{"compound": "Be5Co", "space_group": "F-43m", "method": "MACE-MPA-0 (machine-learned potential)", "formation energy per atom [eV per atom]": -0.21}
{"compound": "WFeCoSi", "space_group": "F-43m", "system": "on the lattice of NbFeCoSi", "method": "DFT-PBEsol", "remark": "without LO-TO splitting", "highest phonon wavenumber at q = 0 (without LO–TO splitting) [cm^-1]": 276}
{"compound": "Sr6Si2N", "space_group": "Fm-3m", "method": "DFT-PBEsol", "bulk elastic modulus [GPa]": 32}
{"compound": "TiAu5", "space_group": "Cmmm", "system": "at 5 GPa", "method": "DFT-r2SCAN", "magnetic moment per atom [μB/atom]": 0.17}
{"compound": "tetragonal YOF", "method": "DFT (LDA)", "average volume per atom [Å3/atom]": 12.7, "observed": "YOF (R-3m): volume = 13.10 Å³/atom (diffraction)"}
{"compound": "monoclinic BaCO3", "system": "at 12 GPa", "method": "LC-ωPBE+SOC", "calculated energy band gap [eV]": 12.39}
{"compound": "Cd4Bi2O", "space_group": "I4/mmm", "method": "HISS+SOC", "calculated energy band gap [eV]": 0.00}
{"compound": "MgBeZn2Te4", "space_group": "R3m", "system": "-2.4% biaxial strain in the (10-10) plane", "method": "HISS", "calculated energy band gap [eV]": 2.85}
{"compound": "In2AlGaB2N6", "space_group": "P1", "system": "at 3 GPa", "method": "DFT-r2SCAN", "average volume per atom [Å3/atom]": 10.9}
{"compound": "ScLa2Y", "space_group": "P4/mmm", "method": "DFT-PBEsol", "formation energy per atom [eV per atom]": 0.08}
{"compound": "NiAs-type CrS", "space_group": "P63/mmc", "system": "on the lattice of NbS", "method": "HSEsol", "remark": "doubtful", "lowest q = 0 optical phonon frequency ν_opt (minus sign if imaginary) [cm^-1]": -649.1}
{"compound": "LiRhIn2", "space_group": "Fm-3m", "method": "DFT-r2SCAN", "average volume per atom [Å3/atom]": 16.9}
{"compound": "Co2Si2Ge", "space_group": "P-3m1", "method": "SevenNet-0 (machine-learned potential)", "remark": "without LO-TO splitting", "highest phonon wavenumber at q = 0 (without LO–TO splitting) [cm^-1]": 372}
{"compound": "La10CuAu", "space_group": "I4/mmm", "method": "AM05", "formation energy per atom [eV per atom]": -0.10}
{"compound": "Cs2Cd2SSe2", "space_group": "C2/m", "method": "DFT-r2SCAN", "static dielectric constant κ": 10.4}
{"compound": "In5P2As2Sb", "space_group": "I-4m2", "method": "GFN1-xTB (tight binding)", "lowest q = 0 optical phonon frequency ν_opt (minus sign if imaginary) [cm^-1]": -26.92}
{"compound": "MnPtO3", "space_group": "R-3", "method": "CHGNet 0.3.0 (machine-learned potential)", "bulk elastic modulus [GPa]": 112}
{"compound": "Ba2MnO3", "space_group": "Immm", "system": "on the lattice of Sr2MnO3", "method": "r²SCAN+rVV10", "density of electronic states g(E) within roughly 0.2 eV on either side of the Fermi level [states/eV per atom]": 0.121, "spin polarization around the Fermi energy [%]": 25.79, "largest on-site spin moment [Bohr magnetons]": 2.946}
{"compound": "Li5NBr2", "space_group": "Immm", "system": "+1.12% shear strain between [010] and [100]", "method": "DFT-HSE06", "mean nearest-neighbor separation [Å]": 2.095, "minimum first-shell distance around Br [Å]": 2.651, "longest Br bond length in the first coordination shell [Å]": 2.755}
{"compound": "NbZr4TiN6", "space_group": "P4mm", "method": "DFT-PBEsol", "second-order elastic constant C33 [GPa]": 584.7, "second-order elastic constant C44 [GPa]": 118.9, "VRH Poisson's ratio": 0.256, "polycrystalline P-wave velocity [km/s]": 8.242, "aggregate shear-wave velocity VS [km/s]": 4.723, "Debye temperature from elastic wave velocities [K]": 697.8}
{"compound": "TiNbCoSi2", "space_group": "I-4m2", "system": "at 2.5 GPa", "method": "SevenNet-0 (machine-learned potential)", "remark": "without LO-TO splitting", "highest phonon wavenumber at q = 0 (without LO–TO splitting) [cm^-1]": 594}
{"compound": "SrLi2GeS2Se2", "space_group": "C2", "system": "+1% biaxial strain in the (001) plane", "method": "rev-vdW-DF2", "calculated smallest valence-to-conduction band gap at the same k-point [eV]": 1.611}
{"compound": "NaLaS2", "space_group": "R-3m", "method": "MS0", "average volume per atom [Å3/atom]": 25.3}
{"compound": "Co2PdPt5", "space_group": "I4/mmm", "method": "LDA (VWN)", "magnetic moment per atom [μB/atom]": 0.70}